First-principles data

[r2SCAN] ordered Hf₀.₅Zr₀.₅Cu (space group P4mm, #99): volume = 17 Å³ per atom
[SCAN+rVV10] AuMnPt₆ (space group Fm-3m, #225) (remark: not the ground state): volume = 15 Å³ per atom
[PET-OMAD-S (machine-learned potential)] L12 TiIr3 (space group Pm-3m): bulk modulus = 295 GPa
[PET-MAD-S 1.6 (machine-learned potential)] Ag₃AuSeTe (space group R3, #146), (0001) biaxial strain, ε = -0.8%: lowest optical phonon at the zone centre (negative if imaginary) = 45.62 cm⁻¹
[HSE06] ordered ScTa₀.₅Nb₀.₅O₄ (space group P-1, #2): mean distance from Nb to its 6 nearest neighbours = 1.981 Å
[HSE06] Cu2Al3 (space group P-3m1), +1% uniaxial strain along [11-20]: calculated band gap = 0.0 eV
[HISS+SOC] Al₃Mg (space group Pm-3m, #221): density of states within about 0.2 eV of the Fermi level = 0.263 states/eV per atom
[PBEsol] FeSn₂ (space group I4/mcm, #140) (remark: not the ground state): volume = 18 Å³ per atom; vs experiment: volume = 18.92 Å³/atom (295 K, diffraction)